DFT results

HSE06 hybrid DFT run on alpha-Ti [P63/mmc], +1% biaxial strain in the (10-10) plane finished: theoretical band gap = 0.0 eV; vs experiment: unstrained Ti (P63/mmc): band gap 0 eV (a metal, no gap)
HSE06 hybrid DFT run on InGa₄P₂As₃ [R3m, No. 160], under 2 GPa pressure finished: theoretical smallest direct gap = 1.586 eV
HSE06+D3(BJ) run on HfSn₂Se₆ [R3̄, No. 148], +1.2% uniaxial deformation along [112̄0] finished: theoretical band gap = 0.6 eV
HSE06 hybrid DFT run on Mg₆ZnGa [Pm3̄, No. 200] finished: density of states within about 0.2 eV of the Fermi level = 0.275 states/eV per atom
HSE06 hybrid DFT run on NbRuCo₂ [P4/mmm, No. 123], shear strain of +4.5% between the [001] and [110] directions (remark: without LO-TO splitting) finished: top optical phonon = 274 cm-1
HSE06+D3(BJ) run on γ-InSe [R3m], -1% biaxial strain in the (0001) plane finished: theoretical band gap = 1.3 eV; vs experiment: unstrained InSe (γ, R3m): band gap 1.29 eV
r2SCAN meta-GGA run on BaSeO₄ [I4₁/amd, No. 141], at the lattice parameters of SrSeO₄ finished: mean distance to the nearest neighbour = 1.779 Å, mean distance from the Ba site to its 8 nearest neighbours = 2.611 Å
HSE06+D3 run on TiAs₂S₆ [R3, No. 146], biaxial ε_∥ = -0.75%, (0001) plane finished: volume = 24 Å³/atom
rVV10 run on KSnFI₂ [P2₁/m, No. 11] (remark: doubtful) finished: mean electron mass = 0.64 m_e
r2SCAN meta-GGA run on Cu₂MnZrTe₄ [Fmm2, No. 42] finished: hole mass (harmonic mean over directions) = 1.155 m_e, shear modulus (Hill average) = 11.45 GPa, Young's modulus (Hill average) = 31.88 GPa, highest zone-centre vibration of the computed cell = 225.7 cm⁻¹, largest spin moment on one atom = 4.469 μB, Poisson's ratio (Hill average) = 0.393
r2SCAN meta-GGA run on CaTi₂Ir₂ [I4/mmm, No. 139], under 7.5 GPa pressure finished: lattice constant a = 4.147 Å, lattice constant c = 10.72 Å, density = 9.369 g/cm³, mean distance to the nearest neighbour = 2.643 Å, shortest distance from Ti to its first shell of neighbours = 2.505 Å, longest distance from Ti to its first shell of neighbours = 2.505 Å
DFT-LDA run on HfFeS₂ [P3̄1m, No. 162] (remark: not the ground state) finished: density of states within about 0.4 eV of the Fermi level = 0.832 states/eV per atom, spin polarisation near the Fermi level = -41.05 %, largest spin moment on one atom = 2.588 μB
PBEsol on HSE06 bands+SOC run on ZrRhAs [F4̄3m, No. 216] finished: electron mobility at 300 K (mean over directions) = 136.7 cm²/(V s), hole mobility at 300 K (mean over directions) = 227.5 cm²/(V s)
HSE06 hybrid DFT run on Al₂GaB₂P₅ [Cm, No. 8] finished: theoretical band gap = 1.2 eV
r2SCAN meta-GGA run on HfZrC₂ [Pmmn, No. 59] finished: phonon-limited resistivity at 300 K = 16 μΩ cm
HSE06 hybrid DFT run on RhNi₂Ag₃ [P4/mmm, No. 123] finished: net moment = 0.5 μB/atom
HISS run on SrGeF₆ [Fm3̄m, No. 225] finished: theoretical band gap = 10.0 eV
r2SCAN meta-GGA run on MgTiF₆ [C2/m, No. 12] finished: volume = 14 Å³/atom
PET-OMAD-S (machine-learned potential) run on RbKNaSb [P6₃mc, No. 186] finished: elastic constant C44 = 7.30 GPa, Poisson's ratio (Hill average) = 0.240, longitudinal speed of sound in a polycrystal = 2.942 km/s, transverse speed of sound in a polycrystal = 1.721 km/s, elastic Debye temperature = 168.5 K
r2SCAN meta-GGA run on Mg₄S₂SeTe [Cm, No. 8] finished: density = 2.929 g/cm³, mean distance to the nearest neighbour = 2.519 Å, lattice constant a = 15.38 Å, lattice constant b = 4.219 Å, lattice constant c = 7.273 Å, β of the conventional cell = 117.9 °
CAM-B3LYP run on PbYAgS2Se [Cmcm] finished: theoretical smallest direct gap = 5.021 eV
PBEsol+U run on Li₂TiN₂ [P3̄m1, No. 164] finished: theoretical band gap = 1.3 eV
DFT (PBEsol) run on V₃Mo₂ [R3̄m, No. 166], -1.5% uniaxial deformation along [0001] finished: lowest optical phonon at the zone centre (negative if imaginary) = 210.1 cm⁻¹
DFT (PBEsol) run on CsSnTeS₂ [P1, No. 1] (remark: doubtful) finished: static permittivity = 11
r2SCAN meta-GGA run on ScWO₄ [Cmmm, No. 65] finished: bulk modulus = 221 GPa
LC-ωPBE run on zinc blende SiGe [F4̄3m, No. 216], biaxial ε_∥ = +1.2%, (111) plane finished: theoretical smallest direct gap = 7.582 eV, energy relative to the unstrained cell = 4.618 meV/atom, mean in-plane stress, positive in tension = 2.937 GPa
r2SCAN+D3(BJ) run on InSnS3 [P-31m] finished: mean electron mass = 0.18 m_e
WC run on FeGa₂Si [P6₃/mmc, No. 194], biaxial ε_∥ = -3.6%, (0001) plane finished: volume = 13 Å³/atom
DFT (PBEsol) run on Mg₂MnHf₃Ir₆ [Immm, No. 71] finished: volume = 16 Å³/atom
DFT (PBEsol) run on ScAuO₂ [R3̄m, No. 166] (remark: doubtful: two programs disagree under PBEsol) finished: mean electron mass = 0.62 m_e
DFT (PBEsol) run on Ra₃BaO₄ [Cmmm, No. 65] finished: volume = 22 Å³/atom
PET-MAD-S 1.6 (machine-learned potential) run on TiTaMo₄ [Cmmm, No. 65] finished: bulk modulus = 178 GPa